orthorhombic Cd₃ZnTe₃S (#25) (uniaxial strain ε = +2% along [001]) was studied in DD-RSH-CAM+SOC, where its calculated min. direct gap equals 1.329 eV.
orthorhombic Ba₂WO₅ (#62) ([001] axis strained by +3%, remaining dimensions unchanged) was studied in DSH, where its calculated min. direct gap equals 5.554 eV. Experimentally, unstrained Ba2WO5 (Pnma) has a band gap of 3.9 eV (powder, UV-vis diffuse reflectance).
Within r2SCAN, rhombohedral Ga₅P₄Sb (#160) (at 6 GPa) is found to have a calculated min. direct gap of 0.304 eV.
Within HISS, rhombohedral Ga₇NP₃As₃ (#160) is found to have a calculated min. direct gap of 0.313 eV and a hole eff. mass (directional harmonic avg.) of 0.195 m_0.
orthorhombic Ca₂CdAsSb (#36) (fixed Ca₂MgAsSb cell) was studied in HSE06, where its calculated min. direct gap equals 1.325 eV.
Within HISS, alpha-lithium iodate is found to have a calculated min. direct gap of 6.035 eV.
rhombohedral Pb₃Bi₂Se₆ (#166) was studied in LAK, where its calculated min. direct gap equals 1.006 eV.
Sn3GeSi6 (R3m) was studied in HSE06, where its calculated min. direct gap equals 0.434 eV.
Within HSE06, cubic HfRuAl₂ (#216) (fixed TiRuAl₂ cell) is found to have a calculated min. direct gap of 0.677 eV.
Within PBEsol, orthorhombic BaZn₂O₃ (#71) (fixed SrZn₂O₃ cell) is found to have a calculated min. direct gap of 2.122 eV.
hexagonal CaAgP (#194) was studied in r2SCANh, where its calculated min. direct gap equals 1.078 eV.
rhombohedral lanthanum gallate ([0001] axis strained by -3%, remaining dimensions unchanged) was studied in DD-RSH-CAM, where its calculated min. direct gap equals 6.866 eV. As measured, unstrained LaGaO3 (orthorhombic perovskite, Pnma) has a band gap of 4.4 eV.
Within evGW0@r2SCAN, orthorhombic Rb₂TlI₃ (#71) (+1.5% isotropic strain within the (001) plane) is found to have a calculated min. direct gap of 5.720 eV.
Within HSE06, Y2ZrO5 (Cmcm) is found to have a calculated min. direct gap of 3.488 eV.
Al2CO (P-4m2) (+4.5% biaxial strain in the (001) plane) was studied in HSE06, where its calculated min. direct gap equals 2.708 eV.
rhombohedral CdZn₃O₄ (#160) (fixed MgZn₃O₄ cell) was studied in HSE06, where its calculated min. direct gap equals 1.663 eV. In the lab, CdZn3O4 (alloy, P63mc) shows a band gap of 2.46 eV (film, near-band-edge luminescence).